* TiSi<sub>39</sub>C<sub>40</sub>(010) in Pm, #6, slab: large: RPBE adsorption energy of C by RPBE 2.44 eV
* SnMgCu<sub>2</sub>Se<sub>4</sub> in I-4, #82: HSE06 calculated band gap 1.0 eV
* Ge<sub>7</sub>S<sub>3</sub>(01-11) in P-3, #147: r2SCAN surface energy 0.6 J/m²
* Ga<sub>3</sub>In<sub>8</sub>Pd<sub>2</sub>Ni<sub>26</sub>MgN<sub>8</sub>(001) in Pm, #6, nonmagnetic calculation: r2SCAN surface energy 0.9 J/m²
* SnSr<sub>2</sub> in Fm-3m, #225: r2SCAN volume 43 Å³ per atom [lab value: SnSr2 (Pnma): volume 37.95 Å³/atom (diffraction)]
* V<sub>2</sub>Co<sub>2</sub>O<sub>7</sub> in P2<sub>1</sub>/c, #14: r²SCAN+U largest atomic moment 2.59 μB, magnetisation 0.00 T, lead of parallel spins over the best other order -3 meV per magnetic atom
* VAl<sub>2</sub>Li<sub>2</sub>O<sub>5</sub> in P-1, #2: r²SCAN+U net magnetic moment 0.0 μB per atom
* GaInLi<sub>2</sub>Si<sub>2</sub>Te<sub>2</sub>Se<sub>6</sub> in P1, #1: r²SCAN+rVV10 calculated band gap 2.3 eV